Ti6ZnBi (Pm-3), neutral Bi-on-Zn antisite, 32-atom cell | hybrid DFT (HSE06) | electronic density of states near the Fermi level (within about 0.4 eV) 1.041 states/eV per atom
manganese mononitride (I4/mmm), substitutional boron impurity at the nitrogen site, 1 out of 16 | optB88-vdW | electronic density of states near the Fermi level (within about 0.4 eV) 0.637 states/eV per atom | DOS spin polarization near EF -4.13 % | net spin magnetic moment per cell 0.747 μ_B | largest local spin magnetic moment μ_spin 2.888 μ_B
B2 CaPd, neutral interstitial nitrogen atom, cell size N_atoms = 32 | DFT (r2SCAN) | electronic density of states near the Fermi level (within about 0.4 eV) 0.335 states/eV per atom
AuNb₂V (P4/mmm), substitutional tantalum impurity at the niobium site, 6.25% Ta-doped | hybrid DFT (HSE06) | electronic density of states near the Fermi level (within about 0.4 eV) 0.709 states/eV per atom
CuLa₄Zn (P4/mmm) | SG4 | electronic density of states near the Fermi level (within about 0.4 eV) 1.295 states/eV per atom
cubic monostrontium ruthenate | MS2 | electronic density of states near the Fermi level (within about 0.4 eV) 0.292 states/eV per atom | DOS spin polarization near EF -57.53 % | largest local spin magnetic moment μ_spin 1.343 μ_B [experimental value: SrRuO3 (Pnma): ordered moment 1.4 μB (for Ru, neutron powder diffraction)]
C₃Hf₂Nb (P3̄m1), neutral hafnium-site vacancy, cell size N_atoms = 24 | DFT (r2SCAN) | electronic density of states near the Fermi level (within about 0.4 eV) 0.277 states/eV per atom
BaSb₂Sn₄ (R3̄m) | MS0 (remark: doubtful) | electronic density of states near the Fermi level (within about 0.4 eV) 0.534 states/eV per atom
AsIr₄La₂P₃ (P4̄m2), substitutional silicon impurity at the arsenic site, 1 out of 4 | hybrid DFT (HSE06) | electronic density of states near the Fermi level (within about 0.4 eV) 0.298 states/eV per atom
Se₈SnV₃ (P3̄m1) | rev-vdW-DF2 | electronic density of states near the Fermi level (within about 0.4 eV) 0.773 states/eV per atom | DOS spin polarization near EF 58.83 % | largest local spin magnetic moment μ_spin 1.146 μ_B
InPt₂ScSr (I4̄m2) | MVS | electronic density of states near the Fermi level (within about 0.4 eV) 0.607 states/eV per atom
CaPt₄Si₂ (P4₂/mnm), neutral antisite platinum on the silicon sublattice, cell size N_atoms = 28 | DFT (r2SCAN) | electronic density of states near the Fermi level (within about 0.4 eV) 0.401 states/eV per atom
La₃Ru₂ (R3̄c), substitutional zirconium impurity at the lanthanum site, 1 out of 18 | DFT-PBEsol | electronic density of states near the Fermi level (within about 0.4 eV) 0.638 states/eV per atom
HfIn₂Mg₂Zr₃ (Fmmm) | DFT-PBEsol | electronic density of states near the Fermi level (within about 0.4 eV) 0.817 states/eV per atom | GH 42.86 GPa | E_VRH 110.9 GPa | formation energy referenced to the P4/mmm phases of MgZr₂In and MgHf₂In -0.957 meV/atom | ν_VRH 0.294 | vL (polycrystal) 4.511 km s⁻¹
AuBiIn (C2/m), substitutional tin impurity at the bismuth site, 1 out of 8 | r²SCAN-L | electronic density of states near the Fermi level (within about 0.4 eV) 0.387 states/eV per atom
β1-trinickel silicide | DFT-PBEsol | electronic density of states near the Fermi level (within about 0.4 eV) 0.632 states/eV per atom | GH 117.8 GPa | E_VRH 303.4 GPa | elastic stiffness coefficient c11 351.0 GPa | elastic stiffness coefficient c12 182.4 GPa | elastic stiffness coefficient c44 147.3 GPa [experimental value: Young's modulus 139.3 GPa]
CoIrTa₁₀ (C2/m) | DFT (LDA) | electronic density of states near the Fermi level (within about 0.4 eV) 0.789 states/eV per atom | DOS spin polarization near EF 1.05 % | largest local spin magnetic moment μ_spin 0.359 μ_B
Cu₃Pt₂ (C2/m) | DFT (r2SCAN) | electronic density of states near the Fermi level (within about 0.4 eV) 0.563 states/eV per atom
Pt₅Sn (Cmmm), neutral platinum-site vacancy (site 2 of 3), cell size N_atoms = 36 | DFT (r2SCAN) | electronic density of states near the Fermi level (within about 0.4 eV) 0.722 states/eV per atom
MgPd₆Sc (P4/mmm) | HSEsol | electronic density of states near the Fermi level (within about 0.4 eV) 0.595 states/eV per atom
CuNb₂Ni₉ (P4/mmm), substitutional cobalt impurity at the copper site, 1 out of 4 | DFT-PBEsol | electronic density of states near the Fermi level (within about 0.4 eV) 0.625 states/eV per atom | DOS spin polarization near EF -20.57 % | net spin magnetic moment per cell 3.736 μ_B | largest local spin magnetic moment μ_spin 1.954 μ_B
CrNbCN (P4/mmm) | hybrid DFT (HSE06) | electronic density of states near the Fermi level (within about 0.4 eV) 0.277 states/eV per atom | largest local spin magnetic moment μ_spin 2.822 μ_B
Hf₅Si₃ (P6₃/mcm), substitutional iron impurity at the silicon site, 16.7% Fe-doped | HSE12s | electronic density of states near the Fermi level (within about 0.4 eV) 0.447 states/eV per atom | DOS spin polarization near EF 5.21 % | net spin magnetic moment per cell 2.752 μ_B | largest local spin magnetic moment μ_spin 3.528 μ_B
Yb3GdCu8 (P-4m2) | DFT (r2SCAN) (remark: 4f moments left out) | electronic density of states near the Fermi level (within about 0.4 eV) 0.560 states/eV per atom | DOS spin polarization near EF 1.45 % | largest local spin magnetic moment μ_spin 6.914 μ_B